RbY<sub>2</sub>TlS<sub>4</sub> (space group P-6m2) by PET-OMat-S (machine-learned potential) → E<sub>form</sub> -1.7 eV per atom
Au<sub>2</sub>InSn<sub>7</sub> (space group P1) by r²SCAN+SOC (remark: doubtful: it includes the strain energy of another functional's geometry) → E<sub>form</sub> 0.0 eV per atom
Sc<sub>2</sub>GeSe (space group P6<sub>3</sub>/mmc) by r²SCAN → E<sub>form</sub> -1.4 eV per atom
V<sub>2</sub>NbC<sub>2</sub> (space group C2/c) by PBEsol → E<sub>form</sub> -0.6 eV per atom
TiVPd2Si4 (space group P4/mmm) by LAK → E<sub>form</sub> -0.2 eV per atom
HgCdSn<sub>2</sub>Sb<sub>4</sub> (space group I-4) by r²SCAN → E<sub>form</sub> 0.0 eV per atom
NiNbAl<sub>2</sub> (space group P4/mmm) by PET-OMat-S (machine-learned potential) → E<sub>form</sub> -0.4 eV per atom
ordered GeS<sub>0.5</sub>Te<sub>1.5</sub> (space group Cm) by optB86b-vdW (remark: doubtful: it includes the strain energy of another functional's geometry) → E<sub>form</sub> 0.0 eV per atom
Mg<sub>3</sub>CuAl<sub>3</sub>Si<sub>2</sub> (space group P-62m) by PET-OMat-S (machine-learned potential) → E<sub>form</sub> -0.1 eV per atom
HgBe<sub>3</sub>S<sub>2</sub>Te<sub>2</sub> (space group R3m) by PBEsol → E<sub>form</sub> -0.5 eV per atom
AgCu2AsS4 (space group Pmn21) by HSE06 → E<sub>form</sub> -0.3 eV per atom
ZrAuIn (space group P6<sub>3</sub>/mmc) by MS0 → E<sub>form</sub> -0.6 eV per atom
RbInC<sub>2</sub>O<sub>6</sub> (space group R-3) by PBEsol → E<sub>form</sub> -1.7 eV per atom
In<sub>2</sub>Al<sub>3</sub>As<sub>2</sub>Sb<sub>3</sub> (space group R3m) by r²SCAN → E<sub>form</sub> -0.3 eV per atom
Cd<sub>2</sub>SnSiAs<sub>4</sub> (space group I-4) by PBEsol → E<sub>form</sub> -0.1 eV per atom
FrAlO<sub>2</sub> (space group Fd-3m) by r²SCAN → E<sub>form</sub> -2.7 eV per atom
CuAgCdSnSe<sub>4</sub> (space group I-4) by PET-OMat-S (machine-learned potential) → E<sub>form</sub> -0.4 eV per atom
Cd6Se2TeS3 (space group P1) by PBEsol → E<sub>form</sub> -0.6 eV per atom
GaN (space group P63/mmc) by PET-OMAD-S (machine-learned potential) → E<sub>form</sub> 0.0 eV per atom; vs observed: GaN (P63mc): formation enthalpy = -0.67 eV per atom (a quantity whose measured values have been debated)
Ge2Sn2S3Se (space group Cm) by HSE06 (remark: doubtful: it relaxed to a cell whose proportions differ from the given one's by over 8%) → E<sub>form</sub> -0.2 eV per atom
Ti₂PtAgAl₂ (space group P6̄m2) by HSE06 (remark: doubtful: it includes the strain energy of another functional's geometry) → E<sub>form</sub> -0.6 eV per atom
ZnCrF<sub>6</sub> (space group R-3) by r²SCAN → E<sub>form</sub> -2.7 eV per atom
VIr2Rh (space group P4/mmm) by PET-OMAD-S (machine-learned potential) → E<sub>form</sub> -0.5 eV per atom
LuNi<sub>4</sub>Au (space group F-43m) by vdW-DF (remark: doubtful: it includes the strain energy of another functional's geometry) → E<sub>form</sub> -0.4 eV per atom
Mg<sub>3</sub>GaN<sub>3</sub> (space group P4/mmm) by SevenNet-0 (machine-learned potential) → E<sub>form</sub> -0.5 eV per atom
CuBiS<sub>2</sub> (space group R-3m) by r²SCAN+D4 → E<sub>form</sub> -0.3 eV per atom; vs observed: CuBiS2 (Pnma): formation enthalpy = -138.2 kJ/mol (298 K, EMF)
MgZn<sub>5</sub>SSe<sub>5</sub> (space group Pm) by r²SCAN → E<sub>form</sub> -1.0 eV per atom
Ba<sub>3</sub>BeN<sub>2</sub>O (space group P4/mmm) by AM05 (remark: doubtful: it includes the strain energy of another functional's geometry) → E<sub>form</sub> -1.2 eV per atom
InGa<sub>5</sub>N<sub>6</sub> (space group P3m1) by PBEsol → E<sub>form</sub> -0.4 eV per atom
Mg<sub>2</sub>ZrTiN<sub>4</sub> (space group P2/m) by HSE06 → E<sub>form</sub> -1.4 eV per atom
CdHgMg<sub>5</sub>S<sub>7</sub> (space group R3m) by PET-OMAD-S+D3(BJ) (machine-learned potential) → E<sub>form</sub> -1.2 eV per atom
CdFeSn (space group P4/nmm) by rVV10 → E<sub>form</sub> 0.2 eV per atom